## CdGaAsSe (R3m), on the lattice of CdInAsSe
HSE06 results
calculated Eg (direct): 0.315 eV

## fluorite ceria, [001], [110] shear strain component = +4.5%
r2SCAN+D3(BJ) results
calculated Eg (direct): 2.324 eV
measured: unstrained CeO2 (fluorite, Fm-3m): smallest direct gap = 3.37 eV (powder, diffuse reflectance)

## Al2B3N5 (R3m), at 20 GPa
evGW0@PBEsol results
calculated Eg (direct): 5.262 eV

## Zn₃HgMg₂Te₆ (P3m1)
PBEsol results
calculated Eg (direct): 0.572 eV

## BaSi2 (P4332), +1% uniaxial strain along [001]
HSE06 results
calculated Eg (direct): 0.365 eV
energy relative to the unstrained structure: 0.573 meV atom⁻¹
σ (uniaxial, tension positive): 0.721 GPa
measured: BaSi2 (Pnma): smallest direct gap = 1.39 eV (film, 500 nm, 295 K, direct absorption edge from photocurrent spectrum)

## Cd₂SCl₂ (P3̄m1)
CAM-B3LYP results
calculated Eg (direct): 5.864 eV

## Sn3Ge3Se2Te4 (Cm), at 6 GPa
HSE06 results
calculated Eg (direct): 0.222 eV

## orthorhombic GeS (Pnma), +1.5% shear strain between [010] and [100]
DD-RSH-CAM results
calculated Eg (direct): 1.780 eV
measured: unstrained GeS (Pnma): smallest direct gap = 1.59 eV (single crystal, 295 K, photoreflectance)

## Ca₂SnO₄ (calcium orthostannate) (Pbam), under biaxial strain of -1.5% in the (001) plane
HSE06 results
calculated Eg (direct): 4.655 eV
energy relative to the unstrained structure: 5.014 meV atom⁻¹
direction-averaged in-plane stress σip (positive for tension): -4.180 GPa
measured: unstrained Ca2SnO4 (Pbam): band gap = 5.05 eV

## AgCuIn2Te4 (I-4), at 3 GPa
HSE06 results
calculated Eg (direct): 1.152 eV

## Sc2AlN3 (Immm), at 10 GPa
mTASK results
calculated Eg (direct): 2.577 eV

## Pb₃SSe₂ (P3̄m1)
M06-HF results
calculated Eg (direct): 5.506 eV

## In2ZrF6 (C2/m), +2% uniaxial strain along [100], other dimensions held
HISS results
calculated Eg (direct): 4.131 eV

## HfSnO4 (P21/m)
PBEsol results
calculated Eg (direct): 2.791 eV

## AsNO (I212121), on the lattice of PNO
revM11 results
calculated Eg (direct): 10.52 eV

## MnSiO₃ (manganese metasilicate) (R3̄)
HISS results
calculated Eg (direct): 6.778 eV
maximum spin magnetic moment on a single atom: 4.349 μ_B